Calculated properties

trigonal cesium bismuth rhenium oxide (CsBiRe<sub>2</sub>O<sub>8</sub>) [#164]
functional: DFT (PBEsol)
atomic volume: 21.8 Å³ per atom

hcp Pd [#194]
functional: GFN1-xTB (tight binding)
atomic volume: 15.9 Å³ per atom
observed: Pd (Fm-3m): volume 14.75 Å³/atom (diffraction)

hexagonal niobium chromium silicide (NbCrSi) [#189]
functional: PET-OMat-S (machine-learned potential)
atomic volume: 14.2 Å³ per atom

orthorhombic intermetallic Ag<sub>2</sub>InSn [#65], -2% biaxial strain parallel to (010)
functional: DFT (PBE)
atomic volume: 21.1 Å³ per atom

monoclinic Si<sub>4</sub>C<sub>3</sub>Ge [#8]
functional: DFT (PBEsol)
atomic volume: 12.5 Å³ per atom

orthorhombic intermetallic WAl [#67]
functional: EAM (force field)
remark: doubtful: it relaxed to a cell whose proportions differ from the given one's by over 8%
atomic volume: 17.1 Å³ per atom

CaSc2HfO6 [P4/mmm]
functional: SevenNet-0 (machine-learned potential)
atomic volume: 12.6 Å³ per atom

rhombohedral scandium indium gallium oxide (Sc<sub>2</sub>InGaO<sub>6</sub>) [#146], +0.5% biaxial strain parallel to (0001)
functional: DFT (LDA)
atomic volume: 11.2 Å³ per atom

GeZrO3 [Amm2]
functional: DFT (PBE)
atomic volume: 14.5 Å³ per atom

hexagonal tungsten aluminum nitride (W<sub>2</sub>AlN) [#194]
functional: PET-OMat-S (machine-learned potential)
atomic volume: 12.9 Å³ per atom

TiSiO4 [F-43m]
functional: MACE-MPA-0+D3(BJ) (machine-learned potential)
atomic volume: 20.7 Å³ per atom

rhombohedral zinc indium aluminum oxide (Zn<sub>3</sub>InAlO<sub>6</sub>) [#160], +1% biaxial strain parallel to (0001)
functional: DFT (PBEsol)
atomic volume: 11.6 Å³ per atom

tetragonal indium gallium selenide (In<sub>3</sub>GaSe<sub>4</sub>) [#97], +2.4% biaxial strain parallel to (110)
functional: DFT (PBEsol)
atomic volume: 26.2 Å³ per atom

SbGaB2N4 [Amm2]
functional: MACE-MPA-0 (machine-learned potential)
remark: doubtful: it relaxed to a cell whose proportions differ from the given one's by over 8%
atomic volume: 9.5 Å³ per atom

CuAu-ordered GaInSb<sub>2</sub>
functional: SCAN
atomic volume: 31.6 Å³ per atom

orthorhombic titanium cobalt silicide (TiCoSi) [#62], under uniaxial strain of +1.5% in the [010] direction
functional: DFT (PBE)
atomic volume: 13.1 Å³ per atom